Simulation summary

| Compound | Space group | System | Method | Volume [Å³ per atom] | measured |
|---|---|---|---|---|---|
| monoclinic Mo2S3Se | No. 12 | under biaxial strain of -0.8% in the (100) plane | PBE+D3(BJ) | 17.7 | - |
| ScInO3 | R-3 | -1% biaxial strain in the (0001) plane | MACE-MPA-0 (machine-learned potential) | 13.4 | - |
| tetragonal ScBa2NbO6 | No. 123 | - | LDA | 13.6 | - |
| L12 LuAl3 | - | under biaxial strain of +2% in the (001) plane | r2SCAN | 18.7 | - |
| zincblende AlSb | - | ε_[111] = +1%, uniaxial | MACE-MPA-0 (machine-learned potential) | 30.1 | unstrained AlSb (F-43m): volume 28.86 Å³/atom (diffraction) |
| 3C-SiC | F-43m | - | r2SCAN | 10.4 | volume 10.35 Å³/atom (diffraction) |
| trigonal HgZnS2 | No. 156 | under biaxial strain of -3.6% in the (0001) plane | PET-OMat-S+D3(BJ) (machine-learned potential) | 21.5 | - |
| cubic MoAl2 | No. 225 | - | PET-OMat-S (machine-learned potential) | 18.7 | - |
| monoclinic MgZn5O6 | No. 8 | under biaxial strain of +1.6% in the (001) plane | SevenNet-l3i5 (machine-learned potential) | 12.5 | - |
| trigonal MgHgO2 | No. 156 | - | AM05 | 14.5 | - |
| cubic KBiHf2O6 | No. 225 | - | r2SCAN | 13.8 | - |
| Cd5S2SeTe2 | R3m | +2% biaxial strain in the (0001) plane | MACE-MPA-0 (machine-learned potential) | 32.0 | - |
| orthorhombic Sn2GeC7 | No. 44 | - | PBEsol | 11.3 | - |
| Ge2GaSbTe5 | Cm | - | PET-OMat-S (machine-learned potential) | 32.8 | - |
| In2GaAl3P6 | P-4m2 | -3% biaxial strain in the (110) plane | r2SCAN | 21.4 | - |
| tetragonal NbO2 | No. 141 | under biaxial strain of -1% in the (001) plane | SevenNet-l3i5 (machine-learned potential) | 12.4 | unstrained NbO2 (I41/a): volume 11.72 Å³/atom (diffraction) |